Simulation summary

## γ′-AlNi3 (Pm-3m, cubic)
r²SCAN+rVV10 results
total magnetic moment per atom: 0.22 Bohr magnetons per atom
experimental value: saturation moment per atom 0.0575 μB (L12)

## MoSiC2 (P3m1, trigonal), biaxially strained by +3% in the (10-10) plane, cell otherwise fixed
PET-MAD-S 1.6 (machine-learned potential) results
strain energy per atom: 31.70 meV atom⁻¹
direction-averaged in-plane stress σ_ip (positive for tension): 13.65 GPa

## CoNiCuAl3 (Cmcm, orthorhombic), 6 GPa
DFT (r2SCAN) results
lattice constant a: 4.086 angstrom
unit cell dimension b: 8.357 angstrom
unit-cell edge length c: 8.263 angstrom
mass density: 6.171 g cm⁻³
mean NN distance: 2.409 angstrom
shortest Co–X distance (X in the first shell): 2.388 angstrom

## Nb2VN3 (Cm, monoclinic), uniaxially strained by +2% along [001]
DFT-PBE results
longest V bond length in the first coordination shell: 2.212 angstrom
avg. transverse strain ε_T: -0.448 %

## PbI2, two-dimensional structure
DFT (LDA) results
calculated minimum vertical band gap: 2.747 eV

## Hf2Ti3C5 (R-3m, rhombohedral), +1% (0001) biaxial strain
PET-MAD-S 1.6 (machine-learned potential) results
atomic volume: 11.3 Å³/atom

## ZrSiTe (P4/nmm, tetragonal), biaxially strained by +1% in the (100) plane, cell otherwise fixed
PBE+D3(BJ) results
mean NN distance: 2.786 angstrom
shortest Zr–X distance (X in the first shell): 2.806 angstrom
longest Zr bond length in the first coordination shell: 2.912 angstrom

## vacancy-ordered double perovskite Rb2TiCl6 (Fm-3m)
BLYP results
bulk modulus B_0: 12 GPa

## Ba2RuNbO6 (P4/mmm, tetragonal), +2% (001) biaxial strain
DFT (r2SCAN) results
total magnetic moment per atom: 0.13 Bohr magnetons per atom

## SrBiO2I (Cmcm, orthorhombic), biaxially strained by +1% in the (010) plane, cell otherwise fixed
SevenNet-0 (machine-learned potential) results
strain energy per atom: 1.606 meV atom⁻¹
direction-averaged in-plane stress σ_ip (positive for tension): 1.045 GPa

## HfTi3O8 (Immm)
DFT-PBE results
total energy with respect to the Cmmm-ordered phase: 1.759 meV atom⁻¹

## MnCoSb4 (P2/m, monoclinic)
DFT-PBEsol results
lattice constant a: 5.682 angstrom
unit cell dimension b: 3.299 angstrom
unit-cell edge length c: 6.469 angstrom
mass density: 8.230 g cm⁻³
mean NN distance: 2.534 angstrom
conventional unit-cell parameter β: 90.03 deg

## Cd5Se4Te (I-4m2)
PET-OMat-S (machine-learned potential) results
atomic volume: 31.1 Å³/atom

## TaTiCN (P4/mmm), +5.4% shear strain between [001] and [100]
DFT (r2SCAN) results
calculated VBM–CBM gap: 0.00 eV

## Ba2PbSnO6 (P4/mmm), +0.75% uniaxial strain along [100]
DFT-PBEsol results
unit-cell edge length c: 4.207 angstrom
mass density: 7.702 g cm⁻³
mean NN distance: 2.256 angstrom
shortest O–X distance (X in the first shell): 2.060 angstrom
longest O bond length in the first coordination shell: 2.164 angstrom
avg. transverse strain ε_T: -0.179 %

## AlTaO4 (Pc, monoclinic)
HSE06@PBE results
calculated VBM–CBM gap: 5.21 eV

## MnCoAgSn (F-43m), +1.6% uniaxial strain along [111], other dimensions held
DFT-PBEsol results
electronic density of states near the Fermi level (within about 0.2 eV): 0.818 states/eV per atom
average Fermi velocity: 3.651 10⁵ m/s
spin polarization P close to the Fermi level: -39.45 %
largest single-site spin moment (m_max): 3.482 μ_B

## TiMo (C2/m, monoclinic)
DFT-PBEsol results
atomic volume: 15.7 Å³/atom

## Sb2SSeTe, two-dimensional structure, +3% in-plane biaxial strain
DFT (LDA) results
strain energy per atom: 13.41 meV atom⁻¹
mean normal membrane stress (tension positive): 2.540 N/m

## CaSrSn2O6 (P4/mmm, tetragonal), 6 GPa
AM05 results
remark: doubtful
harmonic mean of the directional hole effective masses: 1.006 m0

## wurtzite ZnO, -1.6% (0001) biaxial strain
DFT-PBEsol results
atomic volume: 11.6 Å³/atom
experimental value: unstrained ZnO (P63mc): volume 11.80 Å³/atom (diffraction)

## MoCrC2Se2 (P2/m, monoclinic)
PET-OMat-S (machine-learned potential) results
lowest zone-center optical phonon frequency (negative if imaginary): -351.7 1/cm

## TiAs (Fm-3m, cubic)
PET-OMat-S (machine-learned potential) results
atomic volume: 17.5 Å³/atom

## ZnTe (F-43m), +1% biaxial strain in the (111) plane
hybrid DFT (HSE06) results
calculated minimum vertical band gap: 1.696 eV
experimental value: unstrained ZnTe (zinc blende, F-43m): band gap 2.25 eV

## In2GaP3 (I-4m2, tetragonal)
DFT (LDA) results
calculated minimum vertical band gap: 0.792 eV

## MoVP2Br2 (P-6m2, hexagonal), constrained to the MoVP2Cl2 lattice
LAK results
electronic density of states near the Fermi level (within about 0.2 eV): 0.864 states/eV per atom

## Ta2Nb3C5 (C2/m, monoclinic)
SevenNet-l3i5 (machine-learned potential) results
bulk modulus B_0: 308 GPa

## InGa2Al2As5 (R3m, rhombohedral)
DFT-PBEsol results
remark: doubtful: the gap is so narrow that the bands may be inverted
electron effective mass: 0.04 m0

## ZrSeTe (P-6m2, hexagonal), uniaxially strained by -1% along [11-20]
DFT (LDA) results
atomic volume: 26.3 Å³/atom

## InCl (Cmcm), +1.2% uniaxial strain along [010]
DFT-PBEsol results
calculated minimum vertical band gap: 1.046 eV

## pyrite-type PtP2 (Pa-3, cubic)
PET-OMAD-S (machine-learned potential) results
Hill shear modulus: 98.80 GPa
Young's modulus (Voigt–Reuss–Hill average): 248.6 GPa
C11: 359.8 GPa
C12: 77.03 GPa
C44: 77.47 GPa
Poisson's ratio (Hill): 0.258

## Hf3Nb3Si2 (R32, rhombohedral)
DFT-PBEsol results
electronic density of states near the Fermi level (within about 0.2 eV): 1.223 states/eV per atom